Calculated properties

In$_{2}$AsN (space group Cm) by PET-OMAD-S (machine-learned potential) -> volume 20.9 Å³ per atom
MoO3-II (space group P21/m) by LDA -> volume 11.9 Å³ per atom; vs expt.: MoO3 (Pnma): volume 12.69 Å³/atom (diffraction)
Mo2Se3Te (space group P3m1), -1.2% biaxial strain in the (0001) plane by PET-OMAD-S+D3(BJ) (machine-learned potential) -> volume 19.3 Å³ per atom
Ta$_{3}$Al$_{3}$C$_{5}$ (space group P6$_{3}$/mmc) by MACE-MPA-0 (machine-learned potential) -> volume 11.3 Å³ per atom
ice VIII (H$_{2}$O) (space group I4$_{1}$/amd), -1% biaxial strain in the (001) plane by PBE+D3(BJ) -> volume 6.1 Å³ per atom; vs expt.: unstrained H2O (I41/amd): volume 6.20 Å³/atom (diffraction)
TlPbI$_{3}$ (space group Pm$\bar{3}$m), at 4 GPa by PBE -> volume 42.8 Å³ per atom; vs expt.: TlPbI3 (Cmcm) at ambient pressure: volume 40.81 Å³/atom (diffraction)
Nb$_{5}$P$_{6}$ (space group P6$_{3}$/mcm) by MACE-MPA-0 (machine-learned potential) -> volume 16.4 Å³ per atom
CuSnZn$_{2}$O$_{4}$ (space group C2/m), +0.75% biaxial strain in the (001) plane by PBE -> volume 13.4 Å³ per atom
Sr$_{3}$GeS (space group P3m1), +1% biaxial strain in the (0001) plane by PBEsol -> volume 34.6 Å³ per atom
InGaNAs (space group P3m1) by PET-OMat-S (machine-learned potential) -> volume 19.8 Å³ per atom
Sr$_{2}$NdMn$_{3}$O$_{9}$ (space group C2/c) by PBE+U -> volume 11.7 Å³ per atom
HfZrO$_{4}$ (space group P$\bar{4}$m2), -1.2% biaxial strain in the (001) plane by PBE -> volume 11.2 Å³ per atom
In$_{2}$GaAlO$_{6}$ (space group Cm), +1% biaxial strain in the (100) plane by MACE-MPA-0+D3(BJ) (machine-learned potential) -> volume 11.9 Å³ per atom
Li$_{2}$CuS$_{2}$ (space group P$\bar{4}$m2), P-4m2 order with 67% unlike pairs by PET-OMAD-S (machine-learned potential) -> volume 16.5 Å³ per atom
Ti$_{3}$TaSi$_{8}$ (space group C222) by SevenNet-l3i5 (machine-learned potential) -> volume 14.3 Å³ per atom
SnGe2Se3 (space group P3m1) by SevenNet-l3i5 (machine-learned potential) -> volume 25.3 Å³ per atom